First-principles data

With rigid-ion Morse (force field), we obtain for TiGeO4 (I-4m2) (+2% biaxial strain in the (001) plane) an atomic volume of 11 A^3/atom.
With DFT (LDA), we obtain for BaPbF2Br2 (P4mm) (remark: doubtful: it includes the strain energy of another functional's geometry) a formation energy of -2.6 eV per atom.
Calculations on Au2AgGa (I4/mmm) (on the lattice of Pt2AgGa) with r2SCAN-L yield an electronic density of states near the Fermi level (within about 0.2 eV) of 0.308 states/eV per atom.
With DFT (r2SCAN), we obtain for scheelite-type strontium tungstate (+0.8% uniaxial strain along [110]) a lowest q = 0 optical phonon frequency ν_opt (minus sign if imaginary) of 75.73 1/cm, an ε∞ (isotropic average) of 3.338 and a long-wavelength index of refraction (isotropic average) of 1.827. In the lab, unstrained SrWO4 (I41/a) shows a refractive index of 1.8719 (at 589 nm, along c).
With SevenNet-l3i5 (machine-learned potential), we obtain for YPtSn (P6_3mc) an elastic modulus C44 of 36.03 GPa, a VRH Poisson's ratio of 0.345, a polycrystalline longitudinal elastic wave velocity vl of 3.687 km/s, a transverse acoustic velocity vT in polycrystalline form of 1.796 km/s and a Debye characteristic temperature from elastic data of 212.6 K.
With DFT-PBEsol, we obtain for GaAl2P3 (I-4m2) (+2% biaxial strain in the (001) plane, other dimensions held) a strain energy of 9.229 meV atom⁻¹ and an average of the two in-plane principal stresses (tension taken as positive) of 3.572 GPa.
Calculations on Ti3Mo2Zr3C8 (P3m1) with DFT (r2SCAN) yield a formation energy of -0.2 eV per atom.
With PET-OMAD-S+D3(BJ) (machine-learned potential), we obtain for 3R-gallium(II) selenide (+4.5% shear strain between [11-20] and [1-100]) a lowest q = 0 optical phonon frequency ν_opt (minus sign if imaginary) of 49.91 1/cm.
With hybrid DFT (HSE06), we obtain for ScAlRh2 (Immm) an electronic density of states near the Fermi level (within about 0.4 eV) of 0.126 states/eV per atom.
Calculations on 15R-zinc sulphide (+3.6% uniaxial strain along [11-20]) with Stillinger-Weber (force field) yield an atomic volume of 20 A^3/atom. Measurements on unstrained ZnS (15-layer polytype, R3m) find a volume of 19.85 Å³/atom (diffraction).
With DFT-PBEsol, we obtain for Ti2NbWN2 (P4mm) an elastic modulus C33 of 297.6 GPa, an elastic modulus C44 of 89.99 GPa, an isotropically averaged Drude plasma energy of 4.723 eV, a basal-plane Drude plasma energy ħω_p of 5.602 eV, an unscreened plasma frequency along c of 2.038 eV and an orientationally averaged ρλ figure of merit of 8.713 10⁻¹⁶ Ω m².
Calculations on VS2 (vanadium disulfide) (R3m) (-3.6% uniaxial strain along [1-100], other dimensions held) with HSE06+D3(BJ) yield a largest on-site spin moment of 0.985 Bohr magnetons, a strain energy of 14.45 meV atom⁻¹ and a stress along the uniaxial loading direction (positive for tension) of -8.173 GPa.
Calculations on Pb3Hg2SeTe4 (R-3m) with PBEsol0 yield an atomic volume of 30 A^3/atom.
Calculations on ordered Sc0.4In0.4Al0.2N (R3m) (at 2 GPa) with DFT-PBEsol yield an atomic volume of 11 A^3/atom.
With r2SCAN+D3(BJ), we obtain for Sc5RuAl4 (P4/mmm) a calculated band gap of 0.0 eV.
With optB88-vdW, we obtain for CdZnPbO4 (Imma) (remark: doubtful: it includes the strain energy of another functional's geometry) a formation energy of -1.3 eV per atom.